Computed values

formula & symmetry & case & functional & remark & result & expt. \\
\hline
Mn2AlGaGe2 & Imma & no spin & HSE06 hybrid DFT & - & calculated band gap 0.00 eV & - \\
UAsSe & I4/mmm & - & N12-SX & - & magnetization M 0.70 Bohr magnetons per atom & UAsSe (P4/nmm): saturation moment per atom = 0.43 μB (4.2 K, spontaneous moment from easy-axis magnetisation) \\
CdHgZn$_3$S$_5$ & R3m & - & DFT (PBEsol) & - & m$_h$* (harmonic average over directions) 0.333 m0 & - \\
Mg$_2$CdZnS$_4$ & P3m1 & - & HSE06 hybrid DFT & - & calculated direct gap E$_g$,dir 3.040 eV; m$_h$* (harmonic average over directions) 0.597 m0 & - \\
PdCoNi$_4$ & Pmmm & - & DFT (PBEsol) & - & formation energy per atom 0.03 eV per atom & - \\
Pd$_2$Cd & C2/m & - & DFT (PBEsol) & - & bulk modulus B 155 GPa & - \\
C$_{14}$H$_{12}$N$_2$Se$_4$ & P$\bar{1}$ & - & DFT-LDA & doubtful: it includes the strain energy of another functional's geometry & formation energy per atom 0.02 eV per atom & - \\
Pd6BiAs & R-3m & +1.5% uniaxial strain along [0001] & r2SCAN meta-GGA & - & avg. transverse strain ε$_T$ -0.472 % & - \\
Mo$_2$IrGe$_2$ & P4/mbm & - & MACE-MPA-0 (machine-learned potential) & - & elastic constant C$_{44}$ 95.98 GPa; ν$_{VRH}$ 0.352; longitudinal wave speed c$_L$ in a polycrystal 5.161 km s⁻¹; shear sound speed (polycrystalline) 2.467 km s⁻¹; Debye temperature (elastic) 333.3 K & - \\
orthorhombic CsPbBr$_3$ & - & - & HSE06@PBE & - & calculated direct gap E$_g$,dir 3.792 eV & - \\
TaGeW$_2$Si$_2$ & Amm2 & - & r2SCAN meta-GGA & - & mass per unit volume 12.48 g cm⁻³; nearest-neighbor distance averaged over all atoms 2.575 Å; lattice parameter a 3.352 Å; lattice constant b 4.289 Å; c 12.54 Å; mean distance between the tantalum site and the 10 closest atoms 2.729 Å & - \\
MgCd3Zn2Se6 & Cm & - & r2SCAN meta-GGA & - & calculated direct gap E$_g$,dir 1.472 eV & - \\
TaNbNi & Fmmm & - & rev-vdW-DF2 & - & density of electronic states g(E) within roughly 0.2 eV on either side of the Fermi level 1.117 states/eV per atom & - \\
VRhCoPt & Pmmm & - & DFT (PBEsol) & doubtful & spin polarisation near the Fermi level -19.70 % & - \\
Ga$_3$B$_2$As$_4$Sb & Cm & - & BEEF-vdW & doubtful: it includes the strain energy of another functional's geometry & formation energy per atom -0.03 eV per atom & - \\
BaVF6 & R-3 & - & DFT (PBEsol) & - & formation energy per atom -3.32 eV per atom & - \\